First-principles data

Sr₃O₄ [C2/m, No. 12] by r2SCAN meta-GGA -> volume 16.1 Å³/atom
CdBiO₂Br [Cmcm, No. 63] by HSE06 hybrid DFT (remark: without LO-TO splitting) -> highest zone-center phonon 576 cm-1
NbRbS₂ [R3m, No. 160] by HSE06 hybrid DFT -> theoretical least direct gap 1.53 eV
ordered TeI₀.₅Cl₀.₅ [C2/m, No. 12] by HSE06+D3 -> formation energy -0.23 eV/atom
Nb₂AgLiO₆ [R3, No. 146] by HSE06 hybrid DFT -> theoretical band gap 3.62 eV
K2Cd2Si2O7 [P-31m] by r2SCAN meta-GGA -> density 4.62 g/cm³, energy above competing phases -2 meV/atom, cohesive energy 4.84 eV/atom
BiCl₃ [Immm, No. 71] by r²SCAN+D4 -> volume 30.2 Å³/atom [experiment: BiCl3 (Pna21): volume = 27.58 Å³/atom (diffraction)]
KIO₃ [Pna2₁, No. 33] by G0W0 with spin-orbit coupling -> theoretical band gap 5.35 eV [experiment: KIO3 (P1): optical gap = 4.02 eV (single crystal, 298 K, optical absorption edge)]
SnSb₂Te₃I₂ [R3̄m, No. 166] by r²SCAN+rVV10 with independent particles and HSE06's gap -> electronic permittivity by independent particles 19.72, spread of the onset of absorption between polarisations 0.00 eV, absorption coefficient at 589 nm 62.90 per μm
Sn₂Hg₂K [I4/mmm, No. 139] by DFT (PBE) -> formation energy -0.15 eV/atom
AgTeS [P2₁3, No. 198] by linear response in PBEsol -> electron-phonon coupling λ 0.98
SbSeI [F4̄3m, No. 216] by HSE06 hybrid DFT -> theoretical least direct gap 2.07 eV
NbOBr2 [C2] by derived from a switching path (energies and Berry phases in r²SCAN+rVV10) -> ideal switching field over the depolarising field P/ε0 0.47 %, depth of the polar well as a share of the barrier 100 %
InMgAgI₆ [R3, No. 146] by r²SCAN+rVV10 -> magnetic moment 0.00 μB/atom
Pt₃Mg₄ [P4/mmm, No. 123] by r2SCAN meta-GGA -> width of the hyperbolic range of photon energy 0.00 eV, chroma C* 9, lightness L* 86, redness a* 0.00, yellowness b* 9, least plasma energy over polarisations 3.33 eV
GaTeI [P2₁/c, No. 14] by HSE06 hybrid DFT -> theoretical band gap 2.53 eV
Li₅H₄F [R3m, No. 160] by r²SCAN, for one domain at 0 K -> size of the longitudinal piezoelectric coefficient d along c 25.5 pC/N
Be₃Co [I4/mmm, No. 139] by r2SCAN meta-GGA -> volume 8.3 Å³/atom
InAgS₂ [R3̄m, No. 166] by a calculation of effective masses (r²SCAN on HSE06's structure, without spin-orbit coupling) -> mean hole mass 0.52 mₑ, density-of-states mass of the electrons 0.89 mₑ, electron mass in the lightest direction 0.32 mₑ, electron mass in the heaviest direction 0.44 mₑ, electrons' distance to the next band at their edge 3.06 eV, density-of-states mass of the holes 5.31 mₑ
Ca3AsCl3 [Pm-3m] by rev-vdW-DF2 -> magnetic moment 0.00 μB/atom
PbCaSr [Pnma, No. 62] by HSE06 hybrid DFT -> formation energy -0.69 eV/atom
Sr3Cu2As2F2 [R-3m] by r2SCAN meta-GGA -> volume 20.4 Å³/atom
Ga₂BaPH₂ [Cm, No. 8] by r2SCAN meta-GGA -> volume 19.8 Å³/atom
Ta₃Ba₂CsO₁₀ [P4/mmm, No. 123] by r2SCAN meta-GGA -> electrons' least distance to the next band, among the states near their edge 0.70 eV, holes' least distance to the next band, among the states near their edge 0.00 eV